* CuSbSe2 [R3m]: r2SCAN+rVV10 density of states within about 0.2 eV of the Fermi level 0.425 states/eV per atom, mean Fermi velocity 3.737 10⁵ m/s
* NaLi3H4 [Pmmm]: mBJ mean electron effective mass 0.54 electron masses
* trigonal SiC [P3m1], (10-10) in-plane biaxial strain of +2.4%: PBEsol (remark: without LO-TO splitting) highest zone-center phonon frequency 875 cm⁻¹ [experimental value: unstrained SiC (3-layer polytype, F-43m): highest zone-centre phonon 795 cm⁻¹ (Raman)]
* tetragonal Ag2HgSnSe4 [I-42m]: vdW-DF-C09 volume 27.7 Å³ per atom [experimental value: Ag2HgSnSe4 (Pmn21): volume 27.13 Å³/atom (diffraction)]
* ZrN [P63/mmc], -4.5% biaxial strain in the (0001) plane: PBEsol (remark: without LO-TO splitting) highest zone-center phonon frequency 645 cm⁻¹
* rhombohedral perovskite GaLaO3, (0001) in-plane biaxial strain of +1.2%: PET-MAD-S 1.6+D3(BJ) (machine-learned potential) (remark: without LO-TO splitting) highest zone-center phonon frequency 692 cm⁻¹
* trigonal HgZnS2 [P3m1], at p = 1 GPa: LDA mean electron effective mass 0.06 electron masses
* Ge2SSe, sheet, +1% biaxial strain in its plane: PBEsol (remark: without LO-TO splitting) highest zone-center phonon frequency 315 cm⁻¹
* wurtzite ZnS: PET-MAD-S 1.6 (machine-learned potential) bulk modulus 75 GPa [experimental value: bulk modulus 76 GPa (single crystal)]
* rhombohedral Al2PAs [R3m], at p = 8 GPa: PBE volume 20.3 Å³ per atom
* trigonal Al3As2Sb [P3m1]: revPBE+D3(BJ) bulk modulus 69 GPa
* tetragonal Ruddlesden-Popper Sr3Hf2O7 [I4/mmm]: PBEsol density 7.005 g/cm³, mean distance to the nearest neighbour 2.176 Å, lattice constant a 4.086 Å, lattice constant c 20.78 Å, mean distance from the Hf site to its 6 nearest neighbours 2.050 Å
* rhombohedral Si2CGe [R3m]: PBE formation energy 0.37 eV per atom
* tetragonal Zr2Ag [I4/mmm], uniaxially strained by +2% along [100]: MEAM (force field) volume 21.3 Å³ per atom [experimental value: unstrained Zr2Ag (I4/mmm): volume 21.08 Å³/atom (diffraction)]
* orthorhombic TiTaSi4 [F222], at p = 4 GPa: RPBE density of states within about 0.2 eV of the Fermi level 0.255 states/eV per atom
* triclinic NiP2O6 [P-1]: PBEsol theoretical band gap 0.80 eV
* trigonal TiS2 [P-3m1]: rev-vdW-DF2 volume 18.7 Å³ per atom [experimental value: volume 18.96 Å³/atom (diffraction)]
* tetragonal Co2NiAg [I4/mmm]: PET-OMat-S (machine-learned potential) elastic constant C44 75.60 GPa, Poisson's ratio (Hill average) 0.355
* MoSn2Se6 [R-3]: rev-vdW-DF2 density of states within about 0.2 eV of the Fermi level 0.452 states/eV per atom
* monoclinic Pb2Hg2SeTe3 [Cm], uniaxially strained by +2.4% along [010]: SevenNet-0 (machine-learned potential) energy relative to the unstrained cell 1.201 meV/atom, uniaxial stress, positive in tension 0.444 GPa
* trigonal H2CdO2 [P-3m1]: MACE-MPA-0+D3(BJ) (machine-learned potential) volume 10.1 Å³ per atom [experimental value: H2CdO2 (Cm): volume 9.85 Å³/atom (diffraction)]
* rhombohedral Ge5SiN8 [R-3m], -3.6% [1-100] uniaxial strain, lateral dimensions fixed: r2SCAN theoretical band gap 2.45 eV
* NdFe3B4 [Pm]: PBE volume 10.5 Å³ per atom
* monoclinic GeSn3O8 [P2/m]: optB88-vdW theoretical band gap 0.42 eV